First-principles data

## tetragonal In2PN (P-4m2)
DFT (PBEsol) results
remark: without LO-TO splitting
highest zone-center phonon frequency: 432 cm-1

## tetragonal TiHfCP (P4/mmm)
DFT (PBEsol) results
elastic Debye temperature: 531.9 K

## rock salt barium monoselenide, uniaxially strained by -3% along [111], zero transverse strain
GW (G0W0@PBE) results
calculated band gap: 2.93 eV
experiment: unstrained BaSe (Fm-3m): band gap 3.6 eV

## rhombohedral TiWGe (R3m)
DFT (PBEsol) results
remark: without LO-TO splitting
highest zone-center phonon frequency: 283 cm-1

## hexagonal indium(III) nitride, (0001)-plane biaxial strain: +3%
r²SCANh results
remark: doubtful: the step to a band edge, which was taken from another method's bands, may not hold here
calculated band gap: 0.47 eV
experiment: unstrained InN (P63mc): band gap 0.7 eV (approximate)

## zinc blende gallium(III) arsenide (F-43m)
WC results
calculated band gap: 0.31 eV
experiment: band gap 1.4 eV (cubic, 298 K)

## wurtzite zinc(II) sulfide (P6_3mc), uniaxially strained by +1% along [0001], zero transverse strain
DFT (PBEsol) results
remark: without LO-TO splitting
highest zone-center phonon frequency: 332 cm-1
experiment: unstrained ZnS (F-43m): highest zone-centre phonon 277 cm⁻¹ (Raman scattering at room temperature)

## trigonal PdCuSn2 (P-3m1)
DFT (r2SCAN) results
density of states within about 0.2 eV of the Fermi level: 0.316 states/eV per atom
mean Fermi velocity: 10.67 10⁵ m/s
shear modulus (Hill average): 34.99 GPa
Young's modulus (Hill average): 94.24 GPa
elastic constant C11: 131.4 GPa
elastic constant C12: 95.25 GPa

## zinc-blende AlAs (F-43m), -0.75% biaxial strain in the (110) plane
DFT (PBE) results
remark: without LO-TO splitting
highest zone-center phonon frequency: 352 cm-1
experiment: unstrained AlAs (zinc blende, F-43m): highest zone-centre phonon 363 cm⁻¹ (Raman)

## tetragonal lead chlorobromide (P4/nmm)
PET-OMAD-S (machine-learned potential) results
volume: 28.6 Å³/atom

## cubic BAs (F-43m)
DFT (PBEsol) results
mean lattice thermal conductivity at 300 K: 1202 W/(m K)
mean lattice thermal conductivity at 300 K with a single isotope of each element: 1379 W/(m K)
experiment: thermal conductivity 1320 W/(m K) (295 K)

## cubic zinc telluride (F-43m), +2% strain applied along the [111] axis
vdW-DF-C09 results
mean electron effective mass: 0.08 m_e
experiment: unstrained ZnTe (cubic, F-43m): electron mass 0.122 m_e

## alpha-quartz silicon dioxide (P3_121), at a pressure of 4 GPa
PET-OMAD-S (machine-learned potential) results
mean lattice thermal conductivity at 300 K: 10.10 W/(m K)
lattice thermal conductivity across the c axis at 300 K: 6.806 W/(m K)
lattice thermal conductivity along the c axis at 300 K: 16.69 W/(m K)
mean lattice thermal conductivity at 300 K with a single isotope of each element: 10.13 W/(m K)
experiment: SiO2 (low quartz, P3121) at ambient pressure: thermal conductivity 6.2 W/(m K) (single crystal, in the basal plane, 298 K); SiO2 (quartz, P3121) at ambient pressure: thermal conductivity 7.1 W/(m K) (approximate value for the rock-forming mineral), thermal conductivity 11.1 W/(m K) (single crystal, along c, 311 K, natural mineral)

## cubic AgZnP (F-43m)
DFT (r2SCAN) results
volume: 17.7 Å³/atom

## tetragonal PtAgCu2 (I-4m2)
DFT (r2SCAN) results
resistivity times mean free path, ρλ (mean over directions): 9.544 10⁻¹⁶ Ω m²
resistivity times mean free path, ρλ (in the basal plane): 9.586 10⁻¹⁶ Ω m²
resistivity times mean free path, ρλ (along c): 9.461 10⁻¹⁶ Ω m²
Poisson's ratio (Hill average): 0.406

## zircon-type hafnium orthosilicate
PET-OMAD-S (machine-learned potential) results
bulk modulus: 222 GPa